Simulation summary

1. cubic ordered Mg0.75Zn0.25Te (P-43m): DFT-HSE06 theoretical minimum direct band gap 2.82 eV
2. triclinic KSr2Si3O9H (P-1): DFT-r2SCAN theoretical minimum direct band gap 5.35 eV
3. orthorhombic AgRbSe4 (P212121): DFT-HSE06 theoretical Eg 1.95 eV [experimental value: band gap = 1.58 eV (optical diffuse reflectance)]
4. orthorhombic AlNb5 (Cmmm): DFT-r2SCAN modulus of elasticity in shear 51 GPa, elastic modulus (E) 139 GPa
5. tetragonal magnesium germanium phosphide (MgGeP2) (I-42d), (110) slab: the study of adsorption in HSE06+D4 (starting from r²SCAN+rVV10's structures) H adsorption energy (HSE06+D4) -0.27 eV
6. BaAu2Bi2 (P21/m), neutral Bi vacancy: DFT-r2SCAN net magnetic moment of the vacancy supercell relative to the pristine supercell 0.00 Bohr magnetons
7. zinc-blende ZnS: G0W0 from r²SCAN theoretical G₀W₀ gap 3.78 eV [experimental value: band gap = 3.54 eV (β, 300 K)]
8. (010) orthorhombic SnHo3Se2 surface (Immm): r²SCAN+rVV10 vacuum work function 3.13 eV